At the hybrid DFT (HSE06) level, paramontroseite VO2 (Pnma) (remark: doubtful) shows a theoretical bandgap energy of 0.83 eV. In experiments on VO2 (P21/c), the band gap is 0.7 eV (300 K).
At the hybrid DFT (HSE06) level, the (001) face of GeO$_2$ (C2/m) (10.5 Å thin film) shows a theoretical bandgap energy of 4.62 eV. When bulk GeO2 (rutile, P42/mnm) is measured, the band gap is 4.6 eV (single crystal, spectroscopic ellipsometry).
At the DFT (r2SCAN) level, the (001) surface of NaRhF6 (Fm-3m) (8.3 Å film) shows an IP of 8.04 eV.
At the AM05 level, the (100) face of Al$_6$Ni$_3$PtCo$_2$ (P2/m) (18.3 Å thin film) shows a net spin moment of 0.03 μB per atom.
At the hybrid DFT (HSE06) level, I substituting for Br (2-fold site) in Rb2NaScBr6 (I4/m) (1 in 30) shows a substitutional energy of 0.66 eV.
According to DFT-PBEsol, the (010) surface of Nb2TiVO8 (Cmmm) (10.0 Å film) has an electronic density of states near the Fermi level (within about 0.2 eV) of 0.364 states/eV per atom, an electron spin polarization in an energy window around E$_F$ of 94.05 % and a maximum local spin moment of 1.469 μ_B.
At the MACE-MPA-0 (machine-learned potential) level, In$_3$Pd$_6$Ag$_3$AuNi$_2$ (Cm) shows an E$_{form}$ of 0.03 eV/atom.
At the DFT (r2SCAN) level, the (110) surface of FeBiO4 (I41md) (9.7 Å film) shows a maximum local spin moment of 2.868 μ_B.
According to DFT-PBEsol, the (10$\bar{1}$0) face of Al$_4$PdIr$_2$La (R$\bar{3}$m) (4.9 Å thin film) (remark: doubtful) has an electronic density of states near the Fermi level (within about 0.2 eV) of 0.516 states/eV per atom.
At the hybrid DFT (HSE06) level, the (100) face of RhNbBaAs$_2$ (I$\bar{4}$m2) (6.1 Å thin film) shows a theoretical bandgap energy of 0.00 eV.
At the PET-OMat-S (machine-learned potential) level, Ga$_4$Ti$_2$Ca (I4/mmm) shows an elastic modulus C$_{44}$ of 48.04 GPa, a Hill-averaged Poisson ratio of 0.221, a longitudinal wave velocity of the polycrystalline aggregate of 5.157 km/s, a shear sound speed (polycrystalline) of 3.087 km/s and a θ$_D$^el of 388.2 K.
According to rVV10, the (0001) face of Au$_2$Sb (P6$_3$/mmc) (4.3 Å thin film) has an electron work function of 4.92 eV.